revPBE predicts that the ReW$_2$ (001) surface in Fmmm (t$_{film}$ = 6.6 Å) (remark: doubtful: it includes the strain energy of another functional's geometry) has a γ$_{surf}$ of 3.30 J m-2.

r2SCAN+rVV10 predicts that 2H-WSe$_2$ in P6$_3$/mmc (+2.4% biaxial strain in the (0001) plane) has a calculated widest DOS gap near the Fermi level E$_F$ of 0.946 eV and a calculated energy gap between occupied and unoccupied states of 0.946 eV. Experiment gives unstrained WSe2 (2H, P63/mmc) a band gap of 1.2 eV (bulk, indirect).

HSE06 hybrid DFT gives a Cl atom occupying a S lattice site (site 3 of 5) in HgCd$_4$S$_5$ in Cm (1 in every 15 substituted) (remark: doubtful) a M$_{tot}$ per cell of 0.000 μB and a max. atomic spin moment m$_s$ of 0.000 μB.

revPBE predicts that Ag$_2$Na$_4$SbAs in Amm2 (remark: doubtful: it includes the strain energy of another functional's geometry) has a formation energy of -0.38 eV per atom.

r2SCAN meta-GGA gives a neutral Zr-on-In antisite defect in InZr$_2$C MAX phase (32 atoms per supercell) a N(E) within ~0.4 eV of E$_F$ of 0.431 states/eV per atom.

DFT-LDA gives a 2D form of As$_2$Te$_3$ in C2/m (3-layer stack) an EA of 4.44 eV.

Stillinger-Weber (force field) predicts that Hg$_4$Zn$_4$S$_4$TeSe$_3$ in P3m1 has a volume of 24.7 Å³ per atom.

DFT (PBE) predicts that Ti$_2$Hf$_3$N$_5$ in C2/m has a shortest interatomic contact of 2.134 Å.

DFT (PBE) gives Bi substituting for Ge in Ge3Si3N8 in P-6 (1 in 6) (remark: doubtful) a M$_{tot}$ per cell of 0.333 μB and a max. atomic spin moment m$_s$ of 0.048 μB.

DFT (PBEsol) predicts that a Ru atom occupying an Ir lattice site (next to 8 Al, 4 Cu and 2 Ir) in Al$_6$Cu$_2$CoIr$_3$ in Amm2 (Ru doping level: 16.7%) has a unit-cell parameter a of 5.908 Å, a cell parameter along the b axis of 4.166 Å, a lattice constant c of 12.55 Å, a doped-site bond distance d$_{avg}$, averaged over the 14 nearest neighbours of 2.716 Å and a per-atom volume change ΔV/V$_0$ of -0.186 %.

RPBE gives a neutral Zn-site vacancy in ZnMgO$_2$ in R$\bar{3}$m (28-atom supercell under -3% (0001) biaxial strain ({111} of the parent cubic lattice), pure-element chemical potentials) (remark: doubtful: it includes the strain energy of another functional's geometry) a formation energy E$_f$ of 4.13 eV.

PBE0 predicts that the half-Heusler NiScSb (110) surface (t$_{film}$ = 10.7 Å) has a calculated band gap E$_g$ of 0.92 eV. Experimentally, bulk NiScSb (F-43m) has a band gap of 0.38 eV (Arrhenius fit of resistivity).